crystal & symmetry & case & method & remark & net magnetic moment μ [Bohr magnetons per atom] & measured \\
\hline
Pd$_{2}$Co$_{3}$Fe$_{5}$(101) surface & P4/mmm & 10.8 Å thick film & r²SCAN & - & 2.16 & - \\
UCu2As2 & P-3m1 & (11-20) surface, 6.0 Å film & PBEsol+SOC & - & 0.35 & - \\
Fe2Al & P-3m1 & - & v2-sregTM & - & 1.44 & - \\
Mg2MnI3Br3 & P1 & - & r2SCAN+SOC & - & 0.56 & - \\
GaCo$_{8}$(001) surface & I4/mmm & 3.5 Å thick film & PBEsol & - & 1.53 & - \\
YMnAu4 & - & (110) slab, ~8 Å thick, outermost Au replaced by Ag & r²SCAN & - & 0.73 & - \\
NbVO$_{4}$ & C2/m & - & PBEsol & - & 0.33 & - \\
PdCo & - & (0001) slab, thickness ≈ 8 Å, indexed as {111} in the underlying cubic cell, Pt substituted for the outermost Pd & PBEsol & - & 1.00 & - \\
Pd$_{3}$Mn$_{2}$(001) surface & I4/mmm & 15.5 Å thick film & BLYP & not the ground state & 1.79 & - \\
rhombohedral NiLaO$_{3}$(11-20) surface & - & 5.4 Å thick film & r²SCAN & - & 0.20 & - \\
FeScGe(100) surface & I4/mmm & 7.8 Å thick film & PBEsol & - & 0.26 & - \\
Cu$_{2}$Ba$_{3}$O$_{5}$ & - & (010) slab, thickness: approx. 8 Å, indexing: ordered cell, substitution: Sr for outermost Ba & HSE06 & - & 0.10 & - \\
Co3Pd & Pm-3m & (111) surface, 4.1 Å film & PBEsol & - & 1.40 & - \\
Al$_{2}$Fe$_{3}$Si & P6$_{3}$/mmc & - & HISS & - & 1.08 & - \\
CaCo2Sb2 & I4/mmm & - & HSE06 & - & 0.63 & - \\
RuMnCrSb & F-43m & - & PBEsol+SOC & doubtful & 0.50 & - \\
Ga$_{2}$Co$_{5}$Mn(100) surface & I4/mmm & 10.0 Å thick film & HISS & - & 1.58 & - \\
potassium manganese trichloride(101) surface & P4/mbm & 8.1 Å thick film & HSE06 & not the ground state & 1.00 & - \\
Zr2TiGa2 & P4/mbm & - & HSE06 & - & 0.46 & - \\
MnScS$_{2}$ & P4/mmm & - & r²SCAN & - & 1.10 & - \\
CrEuO$_{4}$(100) surface & I4$_{1}$/amd & 10.9 Å thick film & r²SCAN & - & 1.17 & - \\
Ni$_{5}$PdFe$_{2}$ & Pbam & - & PBEsol & - & 1.18 & - \\
trirutile V$_{2}$WO$_{6}$(100) surface & - & 7.0 Å thick film & r²SCAN & doubtful: the run may have ended in a false, metastable or unconverged electronic or spin state & 0.37 & - \\
USeTe & Pnma & - & LDA & - & 0.67 & saturation moment per atom 0.54 μB (magnetisation) \\